Computed values

Hf2GaSb3 (P-4m2), at 3 GPa; vdW-DF3-opt1; near-Fermi-level density of states (DOS, window half-width ≈ 0.2 eV) 0.363 states/eV per atom
Cu6SnWSe4S4 (Imm2), +0.8% biaxial strain in the (010) plane; r2SCAN+SOC; calculated band gap 0.5 eV
LuMn2O6 (P-31m); DFT-PBEsol; compression modulus 180 GPa
Y2Au2Ga (Cmmm); DFT-PBEsol (remark: without LO-TO splitting); highest optical phonon frequency at Γ 181 cm-1
Ga5P4As (R3m); HISS; average electron effective mass 0.31 m_e
HgBe3S3Se (R3m), -2% uniaxial strain along [11-20]; DFT-PBEsol; volume per atom 17 Å3/atom
Ta2NiAl3 (R-3m); EAM (force field) (remark: doubtful: it relaxed to a cell whose proportions differ from the given one's by over 8%); volume per atom 16 Å3/atom
Cs2SrCdCl6 (Fm-3m), +1.6% biaxial strain in the (110) plane; r2SCAN+D4; static dielectric constant κ 11
Zn4Cu4As3P (I4mm); DFT-HSE06; calculated band gap 0.0 eV
K2AgOI (P4/mmm); DFT-HSE06; volume per atom 27 Å3/atom
Li3Nb3FeOs2Sn3 (Imm2); DFT-HSE06; avg. distance from Os to its 8 NNs 2.724 angstrom
BaAg2SiTe2SSe (Cm); HLE16; average electron effective mass 0.27 m_e
Zr4TiNb3Ge4 (I-42m); PET-MAD-S 1.6 (machine-learned potential); volume per atom 19 Å3/atom
L10 PtCd; DFT (LDA); volume per atom 16 Å3/atom
Pt3Ag (C2/m); HSEsol; calculated band gap 0.0 eV
Ta3P5 (Cmcm); DFT-PBEsol; density 8.458 g cm⁻³; nearest-neighbor distance averaged over all atoms 2.371 angstrom; lattice parameter a 4.890 angstrom; cell length b 10.58 angstrom; c-axis lattice parameter 10.59 angstrom; mean distance between the P site and its first-shell neighbors 2.455 angstrom
SrTa2O6 (C2/m); DFT-r2SCAN; volume per atom 15 Å3/atom; vs measured: SrTa2O6 (Pnma): volume 13.12 Å³/atom (diffraction)
Sc2ZrTiAu8 (I4/mmm); rMS-RPBEl; magnetization M 0.1 Bohr magnetons per atom
BaSr2BPO3 (P6_3mc); MACE-MPA-0 (machine-learned potential); compression modulus 51 GPa
YInGe2O7 (C2), +1% biaxial strain in the (001) plane; DFT-PBEsol; calculated min. direct gap 2.828 eV
MoVP (P-62m); HISS; near-Fermi-level density of states (DOS, window half-width ≈ 0.2 eV) 0.430 states/eV per atom
AuCu4InSn2 (Pmm2); DFT-HSE06 (remark: doubtful: it relaxed to a cell whose proportions differ from the given one's by over 8%); volume per atom 18 Å3/atom
Hf2AlC (R3m); r2SCAN+SOC (remark: doubtful: it includes the strain energy of another functional's geometry); enthalpy of formation -0.8 eV/atom
NbAuLi (Cmme); SevenNet-0 (machine-learned potential) (remark: doubtful: it relaxed to a cell whose proportions differ from the given one's by over 8%; without LO-TO splitting); highest optical phonon frequency at Γ 421 cm-1
VTa3 (P4/mmm); HSE12; calculated band gap 0.0 eV
V3Mo3Ni2 (R32); DFT-PBEsol; magnetization M 0.0 Bohr magnetons per atom
NbGe2 (P6_222); PBEsol+SOC (remark: doubtful: the average over energy may be far from the value at the Fermi level itself, and can even change the other way); near-Fermi-level density of states (DOS, window half-width ≈ 0.2 eV) 0.414 states/eV per atom
Rb4TeSe (P4/mmm); DFT (LDA) (remark: without LO-TO splitting); highest optical phonon frequency at Γ 104 cm-1
Ge3Si2 (R-3m); PET-OMAD-S (machine-learned potential) (remark: without LO-TO splitting); highest optical phonon frequency at Γ 471 cm-1
W3S5Se (P3m1); r2SCAN+D3(BJ) (remark: without LO-TO splitting); highest optical phonon frequency at Γ 441 cm-1
Y2ScPt6Pd3 (C2/m); HISS; calculated band gap 0.0 eV
orthorhombic LaTaO4, -1% uniaxial strain along [010]; SevenNet-0 (machine-learned potential); elastic strain energy 0.415 meV atom⁻¹; stress along the uniaxial loading direction (positive for tension) -0.948 GPa